DFT results

crystal, space group, case, theory, remark, result, observed
wurtzite boron nitride(11-20) slab, -, 8.9 Å slab, DFT (PBE), -, surface energy σ 2.18 J/m², -
trigonal GaIn3Se4, No. 156, "neutral V_Se (site 2 of 4), relative to the pure elements, supercell of 32 atoms", SevenNet-l3i5+D3(BJ) (machine-learned potential), -, E_form 2.01 eV, -
tetragonal CoNiPdPt(110) slab, No. 99, 7.5 Å slab, DFT (PBEsol), -, electronic density of states near the Fermi level (within about 0.2 eV) 1.322 states/eV per atom; spin polarization near the Fermi level -59.64 %; maximum local spin moment 2.006 Bohr magnetons, -
monoclinic AlAu(100) slab, No. 11, 6.4 Å slab, DFT (PBE), -, work function φ 4.26 eV, -
monoclinic Ge5Si3Sn4, No. 8, -, r2SCAN meta-GGA, -, calculated band gap 0.00 eV, -
WMoS2Se2, Cm, "sheet, 2 layers", optB88-vdW, doubtful, electron affinity 4.26 eV, -
CdZnSe2, P3m1, "(11-20) surface, 10.3 Å film", r2SCAN meta-GGA, -, average nearest-neighbor distance 2.473 Å; film thickness measured between the outermost atomic centers 8.921 Å; minimum nearest-neighbour distance 2.375 Å, -
rhombohedral AlGaSe3, No. 155, -, MACE-MPA-0 (machine-learned potential), -, volume 21.5 A^3/atom, -
orthorhombic AgBr2Cl3LiNa3, No. 44, -, PET-MAD-S 1.6 (machine-learned potential), -, "modulus of rigidity (Hill average) 14.48 GPa; aggregate Young's modulus Y (VRH) 37.42 GPa; highest zone-center phonon frequency of the computed cell 250.7 cm^-1; energy of mixing ΔE_mix (reference states: Na4AgCl3Br2 and Li4AgCl3Br2, both in space group Immm) 6.783 meV per atom; isotropic Poisson ratio (VRH) 0.292; longitudinal sound speed in the polycrystalline material 3.853 km/s", -
monoclinic Mn3P2 (manganese(II) phosphide), No. 12, "neutral V_Mn (11-fold site), supercell of 30 atoms", DFT-LDA, -, electronic density of states near the Fermi level (within about 0.4 eV) 0.974 states/eV per atom; spin polarization near the Fermi level -9.42 %; total spin moment ms of the cell 22.77 Bohr magnetons; maximum local spin moment 2.408 Bohr magnetons, -
GaIn5SeTe5, -, 2D slab, PET-OMat-S (machine-learned potential), -, enthalpy of mixing from the two-dimensional end members In5GaSe6 and In5GaTe6 of the same structure type 11.64 meV per atom, -
orthorhombic MoSe8TiW2, No. 25, -, r2SCAN+rVV10, -, electronic density of states near the Fermi level (within about 0.4 eV) 0.244 states/eV per atom, -
Al7InGa2P10, Pm, -, DFT (PBE), -, volume 21.4 A^3/atom, -
orthorhombic dicobalt silicide, -, "neutral V_Co (site 1 of 2), supercell of 24 atoms", DFT (PBE), -, average outward displacement of the defect's nearest neighbors -0.034 Å; maximum atomic displacement in the host lattice 0.150 Å, -
monoclinic Ba4CdO4Se4Zn3, No. 6, -, DFT (PBE), -, formation energy per atom -1.62 eV atom⁻¹, -
orthorhombic CsPt3RbS4, No. 42, -, DFT (PBEsol), doubtful, electron effective mass 1.00 m₀, -
monoclinic PtS4Sn, No. 10, -, DFT-LDA, -, mh* (harmonic average over directions) 0.461 m₀, -
karrooite (MgTi2O5), Cmcm, "(001) surface, 15.0 Å film", SevenNet-0 (machine-learned potential), -, surface energy σ 1.03 J/m², -
monoclinic SbSe4V, No. 10, "2D slab, 2L", PBE+D3(BJ), doubtful, spin polarization near the Fermi level 37.78 %, -
cubic InSb7, No. 229, -, r2SCAN meta-GGA, -, bulk modulus K 58 GPa, -
CdHg3STe3, R3m, -, Stillinger-Weber (force field), -, volume 31.4 A^3/atom, -
rhombohedral AlAu4, No. 166, -, DFT (PBEsol), -, volume 16.7 A^3/atom, AlAu4 (P213): volume 16.59 Å³/atom (diffraction)
rhombohedral AlGaO6Sc2, No. 146, "Sn_Ga, 1-in-4 replacement", optB86b-vdW, -, calculated largest gap near EF 3.180 eV; calculated energy gap between occupied and unoccupied states 0.207 eV, -
orthorhombic NbO4V(100) slab, No. 44, 4.0 Å slab, DFT (PBE), -, average nearest-neighbor distance 1.843 Å; film thickness measured between the outermost atomic centers 2.399 Å; minimum nearest-neighbour distance 1.825 Å, -